compound	symmetry	system	functional	remark	heat of formation [eV per atom]	measured
Ni2CuSn	Pmmn	-	DFT (PBEsol)	-	-0.19	-
monoclinic HgCdBeSe3	Cm, #8	-	DFT (PBEsol)	-	-0.48	-
monoclinic W2NbS6	Cm, #8	-	r2SCAN+rVV10	-	-1.09	-
trigonal Ta5ZrC4	P3m1, #156	-	SCAN	doubtful: it includes the strain energy of another functional's geometry	-0.42	-
rhombohedral Al3Cu3Ag	R3m, #160	-	MACE-MPA-0 (machine-learned potential)	-	-0.02	-
Ga3AlO6	Cmc21	-	DFT (PBEsol)	-	-2.16	-
Ti2CrIr2NiGa2	P-4m2	-	DFT (LDA)	-	-0.61	-
Rh2CoBi	I4/mmm	-	DFT (PBEsol)	-	0.12	-
Ti5CuNi2	P4/mmm	-	DFT (PBEsol)	-	-0.16	-
trigonal Al3InSb3As	P3m1, #156	-	DFT (r2SCAN)	-	-0.28	-
C14N2H6TeSe	P1	-	r2SCAN+D4	-	0.09	-
tetragonal Pd4Zr3Sb4	I-42m, #121	-	hybrid DFT (HSE06)	doubtful: it includes the strain energy of another functional's geometry	-0.96	-
CdSe	P63/mmc	started as NiAs type	RPA@r2SCAN	-	-0.61	CdSe (P63mc): formation enthalpy -140 kJ/mol (298 K, thermochemical tables)
monoclinic AlScO3	P2_1/m, #11	-	GAM	-	-2.77	-
tetragonal Ta2AlYO8	I-4, #82	-	MACE-MPA-0 (machine-learned potential)	-	-3.15	-
Si5C2Ge3	R3m	-	DFT (r2SCAN)	-	0.34	-
monoclinic PbNi3Ca8	Pm, #6	-	SCAN+rVV10	doubtful: it includes the strain energy of another functional's geometry	-0.15	-
cubic Ag3Fe	Pm-3m, #221	-	PET-OMat-S (machine-learned potential)	not the ground state	0.34	-
tetragonal V2CsS2O	P4/mmm, #123	-	DFT (r2SCAN)	-	-1.80	-
tetragonal CuFe2Sc3	P4/mmm, #123	-	MACE-MPA-0 (machine-learned potential)	-	-0.14	-
tetragonal AlGaInSb3	I4mm, #107	-	DFT (r2SCAN)	-	0.01	-
trigonal Sn3Pb3SSe5	P3m1, #156	-	hybrid DFT (HSE06)	-	-0.49	-
tetragonal CuPt2Zr	I4/mmm, #139	-	DFT (r2SCAN)	-	-0.90	-
triclinic In2Ag5	P-1, #2	-	PET-OMat-S (machine-learned potential)	-	-0.04	-
MgGa6Al	P4/mmm	-	r2SCAN+rVV10	-	0.04	-
Ca2MgRh2	Immm	-	PET-OMat-S (machine-learned potential)	-	-0.40	-
rhombohedral GaTiCl6	R-3, #148	-	hybrid DFT (HSE06)	-	-1.32	-
orthorhombic ordered Ta1.5Nb0.5Si	Cmcm, #63	-	BEEF-vdW	-	-0.57	-
tetragonal FeMo4Hf5	P4/mmm, #123	-	DFT (PBEsol)	-	-0.04	-
Ag2HgSiSe3Te	Cm	-	DFT (LDA)	doubtful: it includes the strain energy of another functional's geometry	-0.14	-
rhombohedral InFe4Hf3	R-3m, #166	-	rVV10	-	-0.19	-
monoclinic Al12WNb2	Cm, #8	-	PET-OMat-S (machine-learned potential)	-	-0.17	-